DFT results

compound & space group & method & remark & highest optical phonon frequency at Γ [1/cm] & measured \\
\hline
F2Sr2Te2Zn & P-4m2, No. 115 & LDA & without LO-TO splitting & 302 & - \\
Br6GeInRb & P312, No. 149 & PBEsol & without LO-TO splitting & 195 & - \\
ClF6Rb & R-3m, No. 166 & optB88-vdW & without LO-TO splitting & 594 & - \\
SrCuO2 & Cmcm & PET-OMat-S (machine-learned potential) & without LO-TO splitting & 554 & highest zone-centre phonon = 580 cm⁻¹ (single crystal, polarized far-infrared reflectivity fit) \\
ordered In0.75Ga0.25P0.5Sb0.5 & Pmm2, No. 25 & r2SCAN & without LO-TO splitting & 305 & - \\
CsNa2I3 & P-3m1 & PET-OMAD-S (machine-learned potential) & without LO-TO splitting & 151 & - \\
VFe4AlGe2 & R-3m & r2SCAN & without LO-TO splitting & 361 & - \\
Sc2Te4Ti & Cmmm, No. 65 & r2SCAN & without LO-TO splitting & 229 & - \\
O & P42/mnm, No. 136 & r2SCAN+D3(BJ) & without LO-TO splitting & 1618 & - \\
GaS4Zr2 & P2/m, No. 10 & PBEsol & without LO-TO splitting & 341 & - \\
PbZrO3 & R-3c & PBEsol & without LO-TO splitting & 774 & - \\
AgCaH6Rh & F-43m, No. 216 & PET-OMAD-S (machine-learned potential) & without LO-TO splitting & 1940 & - \\
C4HfSi2Ta & P3m1, No. 156 & HSE06 & without LO-TO splitting & 893 & - \\
BaIn2 & Imma, No. 74 & PBEsol & without LO-TO splitting & 141 & - \\
CsBe4P3 & P4/mmm & PBEsol & without LO-TO splitting & 610 & - \\
Al2SSe2 & Imm2 & PET-OMAD-S (machine-learned potential) & without LO-TO splitting & 477 & - \\